First-principles data

When MgMn2NbO6 [P1] is calculated with PBEsol, the mh* (harmonic average over directions) is 3.045 m₀, the Hill-averaged shear modulus GH is 62.81 GPa, the E_VRH is 165.1 GPa, the highest spin magnetic moment among all atomic sites is 3.879 Bohr magnetons, the isotropic Poisson ratio (VRH) is 0.314 and the vL (polycrystal) is 6.786 km/s.
We ran LDA on γ-MoC [P-6m2] (+0.75% biaxial strain in the (0001) plane) and found that its mean atomic volume is 10.1 Å³/atom.
We ran PBEsol on Sc2ZnS [Cmcm] and found that its mean atomic volume is 18.0 Å³/atom.
When C5H7N11O6 [P-1] (P = 2 GPa) is calculated with DD-PBE0, the calculated VBM–CBM gap is 4.39 eV.
When gamma-Au9In4 ((001) biaxial strain, ε = +1.5%) is calculated with PBEsol, the mean atomic volume is 18.6 Å³/atom. When unstrained Au9In4 (P-43m) is measured, the volume is 18.34 Å³/atom (diffraction).
We ran LDA on Pb3SnMgTe5 [R3m] (-2% [11-20] uniaxial strain) and found that its average electron effective mass is 0.19 m₀.
When C14H18Au2Cl4N2 [C2/m] ((001) biaxial strain, ε = -0.75%) is calculated with r2SCAN+D3(BJ) (remark: doubtful), the average electron effective mass is 1.54 m₀.
When TlCdCrI6 [P312] is calculated with PBEsol+DMFT, the maximum PM-phase persistent d-shell moment is 3.340 Bohr magnetons and the maximum equal-time d-shell moment is 3.527 Bohr magnetons.
When HfNb2Pd15Si3 [Cmmm] is calculated with r2SCAN, the a is 5.590 Å, the lattice constant b is 16.81 Å, the cell length c is 6.871 Å, the crystallographic density Dx is 10.52 g cm⁻³, the mean NN distance is 2.546 Å and the shortest Si–neighbor distance in the first coordination shell is 2.447 Å.
We ran HSE06 on Zr6RuS [P-1] and found that its calculated VBM–CBM gap is 0.00 eV.
We ran PBEsol on Pt2AgCu3Al2 [R3m] and found that its mean atomic volume is 13.6 Å³/atom.
When TaPd8 [I4/mmm] is calculated with GFN1-xTB (tight binding), the bulk elastic modulus is 165 GPa.